Within PBEsol+U, perovskite KCoF3 (space group Pm-3m) (remark: on the crystal relaxed again in that) is found to have a static permittivity of 8.2. Experimentally, KCoF3 (Pm-3m) has a static permittivity of 7.01 (infrared reflectivity fit). chalcopyrite AgGaSe₂ (space group I4̄2d) was studied in rVV10, where its lattice constant a equals 6.082 Å and its lattice constant c equals 11.303 Å. In the lab, it shows a = 5.985, c = 10.9 Å (chalcopyrite, 298 K). Within BLYP, Heusler Ru₂TiSn is found to have a volume of 16.3 Å³/atom. Within MS2, LiH (space group Fm3̄m) is found to have a volume of 7.8 Å³/atom. Experimentally, it has a volume of 8.45 Å³/atom (diffraction). CuSe₃Br (space group Pmna) was studied in DFT-PBE, where its elastic constant C33 equals 34.8 GPa, its elastic constant C44 equals 9.9 GPa and its elastic constant C66 equals 2.9 GPa. Within r²SCANh, B20 RuGe is found to have a calculated band gap of 0.60 eV. Measurements on it find a band gap of 0.15 eV (B20 cubic, ceramic, electrical resistivity). Within AM05, AlB2-type CrB2 (space group P6/mmm) is found to have an elastic constant C33 of 419 GPa, an elastic constant C44 of 196 GPa and an elastic constant C66 of 160 GPa. As measured, it has a C33 of 343.3 GPa (single crystal, 300 K, rectangular parallelepiped resonance), a C44 of 143.1 GPa (single crystal, 300 K, rectangular parallelepiped resonance) and a C66 of 233.2 GPa (single crystal, 300 K, rectangular parallelepiped resonance). Within rev-vdW-DF2, SrIn₂As₂ (space group P6₃/mmc) is found to have an elastic constant C33 of 84.4 GPa, an elastic constant C44 of 27.0 GPa and an elastic constant C66 of 30.7 GPa. Ba₂V₄Te₃O₁₈ (space group C2/c) (r2SCAN-optimized structure) was studied in HISS, where its calculated least direct gap equals 4.79 eV. Within DFT-r2SCAN, SrMgSnSe₄ (space group Fdd2) is found to have a lattice constant a of 21.968 Å, a lattice constant b of 22.122 Å and a lattice constant c of 13.489 Å. Experimentally, SrMgSnSe4 (Fdd2) has a = 21.76, b = 21.858, c = 13.406 Å (293 K, diffraction, on the paper's own axes). wurtzite-derived Zn₂PN₃ was studied in DFT-r2SCAN, where its calculated least direct gap equals 3.86 eV. Heusler Ni₂MnIn was studied in DFT-r2SCAN, where its lattice constant a equals 6.027 Å. Measurements on Ni2MnIn (Fm-3m) find a = 6.071 Å (L2_1, X-ray diffraction). Within PET-MAD (a learned potential that was trained on r²SCAN), at its own relaxed structure and not DFT's, InCl₃ (space group C2/m) is found to have an energy of formation of -1.40 eV/atom. As measured, it has a formation enthalpy of -1.4 eV/atom. Within r²SCAN+rVV10, Cr (space group Im-3m) is found to have a longitudinal speed of sound of 6.45 km/s, a transverse speed of sound of 4.33 km/s and a Debye temperature of 600 K. Measurements on Cr (Im-3m) find a longitudinal speed of sound of 6850 m/s, or 6.85 km/s (A2 (bcc), 323 K), a transverse speed of sound of 4005 m/s (293 K) and a Debye temperature of 630 K (low-temperature value). Within rev-vdW-DF2, perovskite GdMnO₃ is found to have a spin moment of Gd of 6.77 μB and a spin moment of Mn of 3.23 μB. CsTbCdSe₃ (space group Cmcm) (r2SCAN+rVV10 optimized structure) was studied in HISS (remark: 4f levels left out), where its calculated least direct gap equals 3.51 eV. In the lab, CsTbCdSe3 (Cmcm) shows a band gap of 2.67 eV (single crystal, (010) face).